Computed values

With r2SCAN+rVV10, we obtain for FeSeI (I212121) a volume of 30.6 Å³ per atom.
Calculations on NaSr2LaTe4 (P2/m) with HSE06 hybrid DFT yield a calculated least direct gap of 1.69 eV.
Calculations on SrVTcB6 (Imm2) with r2SCAN meta-GGA yield a volume of 10.2 Å³ per atom.
Calculations on SrLuCuSe3 (Cmcm) with HSE06 hybrid DFT yield a calculated band gap of 1.99 eV.
Calculations on Ag2VO4 (P-1) (pH: 7) with a Pourbaix diagram (r2SCAN, with tabulated energies of ions and oxides) yield a driving force to decompose in water at pH 7 and 1.23 V of 0.08 eV per atom, a share of its atoms other than O and H that dissolve or leave as gas at pH 7 and 1.23 V of 100 % and a volume of the solids with oxygen that it turns into at pH 7 and 1.23 V, over its own of 0.0.
With r2SCAN+U+rVV10, we obtain for CoThI6 (P-31c) a volume of 40.3 Å³ per atom.
With r2SCAN+rVV10, we obtain for Fe2OBr4 (C2/m) a volume of 28.5 Å³ per atom.
Calculations on Ba2Ni3 (P-3m1) with r2SCAN meta-GGA yield a magnetic moment of 0.09 μB per atom.
Calculations on K2LiCoH6 (P-3m1) with GGA-PBE yield a density of 1.89 g/cm³, an energy above competing phases of -149 meV/atom and a cohesive energy of 2.51 eV/atom.
Calculations on CsCuHg2S3 (P42/mmc) with r2SCAN meta-GGA yield a volume of 25.7 Å³ per atom.
Calculations on gold pentafluoride (C2/c) with r2SCAN+rVV10 yield a density of 6.43 g/cm³, an energy above competing phases of 72 meV/atom, a cohesive energy of 2.27 eV/atom and a states at Fermi level of 0.54 per eV per atom.
With AFQMC on cohesion (with the RPA's size correction), we obtain for RbSrBrCl2 (P4/mbm) a cohesive energy by AFQMC of 3.82 eV per atom and a share of the cohesive energy that comes from correlation of 22 %.
With r2SCAN+rVV10, we obtain for KBaTa2S6 (P-6m2) a density of 5.13 g/cm³, an energy above competing phases of 3 meV/atom, a cohesive energy of 5.39 eV/atom and a states at Fermi level of 0.09 per eV per atom.
Calculations on Fe5Te2O12 (P-1) with r2SCAN+U yield a density of 5.75 g/cm³.
With GGA-PBE, we obtain for L10 NiZn (P4/mmm) a formation energy of -0.25 eV per atom.
With r2SCAN meta-GGA, we obtain for CrCoB8 (P2/m) a density of 4.51 g/cm³, an energy above competing phases of 33 meV/atom, a cohesive energy of 5.93 eV/atom and a states at Fermi level of 0.14 per eV per atom.
Calculations on Ir2PdB3 (P63/mmc) with r2SCAN meta-GGA yield a density of 13.49 g/cm³, an energy above competing phases of 138 meV/atom, a cohesive energy of 6.26 eV/atom and a states at Fermi level of 0.38 per eV per atom.
Calculations on Pb2(IO3)F3 (C2/m) with r2SCAN+rVV10 yield a calculated least direct gap of 3.93 eV.
In the lab, BaCeO3 (Pnma) shows a volume of 17.01 Å³/atom (diffraction). Calculations on orthorhombic perovskite barium cerate (Pnma) with r2SCAN meta-GGA yield a volume of 17.1 Å³ per atom.
With r2SCAN meta-GGA, we obtain for La3Au3Bi4 (I-43d) a density of 10.90 g/cm³, an energy above competing phases of -78 meV/atom and a cohesive energy of 4.06 eV/atom.
With r2SCAN meta-GGA, we obtain for NiZn11Ga2 (C2/m) a volume of 14.5 Å³ per atom.
With r2SCAN meta-GGA, we obtain for Cs2TlMnF6 (I4/mmm) a density of 5.44 g/cm³, an energy above competing phases of 10 meV/atom and a cohesive energy of 3.99 eV/atom.
With r2SCAN meta-GGA, we obtain for CaPa2As4 (I-42d) an electronic permittivity by r2SCAN of 25.24.
Calculations on Co2H (Pnnm) with r2SCAN meta-GGA yield a volume of 7.8 Å³ per atom.